DFT results

wurtzite GaP (space group P6_3mc, no. 186), at 6 gigapascals by DD-RSH-CAM => computed E_gap 2.18 eV; vs experimental value: GaP (P63mc): band gap 2.19 eV (nanostructure, film, 10 K, photoluminescence excitation)
TiPbAs2O8 (space group P-3, no. 147) by HSE06+BSE => 50th-percentile optical transition energy 6.563 eV
Sn2Pb3Se5 (space group I4/mmm, no. 139) by PBEsol => V/N 27.6 Å3/atom
Sn4Te3SeH4I4 (space group R3m, no. 160) by HSE06 => computed lowest direct bandgap 0.751 eV
Nb3Ta8 (space group C2/m, no. 12), at 1.5 gigapascals by PBEsol => N(E) within ~0.4 eV of EF 1.323 states/eV per atom
GeF4 (space group C2/c, no. 15) by HSE06+D3 (remark: doubtful: two programs disagree under rVV10) => a-axis length 9.186 angstrom, unit-cell parameter b 4.477 angstrom, c-axis length 8.560 angstrom
C6H2Cl2O4 (space group P2_1/c, no. 14) by HSE12s => computed lowest direct bandgap 1.853 eV
GaGeS3 (space group P-31m, no. 162) by rev-vdW-DF2 => elastic tensor component C13 7.90 GPa, elastic tensor component C33 34.67 GPa, elastic tensor component C44 3.93 GPa, Poisson's ratio (Hill) 0.299
RuIrMnTi (space group P4_2/mmc, no. 131) by r2SCAN => magnetic moment per atom 1.01 Bohr magnetons per atom
HfCu (space group Pm-3m, no. 221) by PBEsol => elastic tensor component C44 49.52 GPa, largest local spin magnetic moment μ_spin 0.002 μ_B, Poisson's ratio (Hill) 0.403, polycrystalline longitudinal sound velocity 3.833 km s⁻¹, polycrystalline shear wave velocity 1.542 km s⁻¹, Debye temperature ΘD from the average sound velocity 205.3 K
Tl5Zr4Sc (space group P4/mmm, no. 123) by PET-OMat-S (machine-learned potential) => bulk elastic modulus 79 GPa
GaBiTeO6 (space group P312, no. 149) by PET-OMAD-S+D3(BJ) (machine-learned potential) => elastic tensor component C44 71.34 GPa, Poisson's ratio (Hill) 0.309, polycrystalline longitudinal sound velocity 5.600 km s⁻¹, polycrystalline shear wave velocity 2.943 km s⁻¹, Debye temperature ΘD from the average sound velocity 417.9 K
Sn2NiPd3Sb6 (space group R-3, no. 148) by vdW-DF-C09 => N(E) within ~0.4 eV of EF 0.433 states/eV per atom
In5RhSc (space group P4/mmm, no. 123) by MS1 => reflectivity R(λ = 589 nm) 58.91 %, index of refraction n for 589 nm light 3.148, extinction coefficient κ (λ = 589 nm) 3.666, index of refraction n for 193 nm light 0.877, extinction coefficient κ (λ = 193 nm) 2.362
InFeRuNb (space group F-43m, no. 216), ε_biax = +3% in the (001) plane by MACE-MPA-0 (machine-learned potential) => strain energy Es 23.53 meV per atom, average in-plane stress (σxx + σyy)/2 (tensile > 0) 7.688 GPa
TlK2PO4 (space group Imm2, no. 44), ε_biax = +0.75% in the (001) plane by HLE17 (remark: doubtful) => mh* (harmonic average over directions) 1.837 m_0
Ru5Pt4 (space group I4/mmm), +3% uniaxial strain along [110] by r2SCAN+SOC => N(E) within ~0.2 eV of EF 0.867 states/eV per atom, strain energy Es 13.94 meV per atom, axial stress under uniaxial loading (tensile positive) 10.44 GPa
Ag3TeO3F3 (space group R3) by r2SCAN (remark: doubtful) => computed E_gap 0.49 eV
V2MoTiN4 (space group P-6m2) by PBEsol => elastic tensor component C33 767.6 GPa, elastic tensor component C44 234.3 GPa, Poisson's ratio (Hill) 0.232, polycrystalline longitudinal sound velocity 9.549 km s⁻¹, polycrystalline shear wave velocity 5.641 km s⁻¹, Debye temperature ΘD from the average sound velocity 892.0 K
SrMgSSe (space group R3m) by r2SCAN => ΔEf -1.92 eV per atom
Mn3B4 (space group Immm, no. 71), ε_biax = -2.4% in the (100) plane by r2SCAN => N(E) within ~0.2 eV of EF 0.336 states/eV per atom, spin polarization near the Fermi level 0.19 %, largest local spin magnetic moment μ_spin 2.365 μ_B; vs experimental value: unstrained Mn3B4 (Immm): ordered moment 2.92 μB (powder, for Mn, Mn at 2(c) site, neutron diffraction)
AlCo (space group R-3m, no. 166) by WC => V/N 12.1 Å3/atom
MgSr5Ba3 (space group Imm2, no. 44), ε_biax = +1.5% in the (010) plane by MS1 => N(E) within ~0.2 eV of EF 1.067 states/eV per atom
ilmenite-type TiNiO3, uniaxially strained by -2% along [0001] by vdW-DF2 => largest local spin magnetic moment μ_spin 1.528 μ_B; vs experimental value: unstrained TiNiO3 (R-3): ordered moment 2.25 μB (for Ni)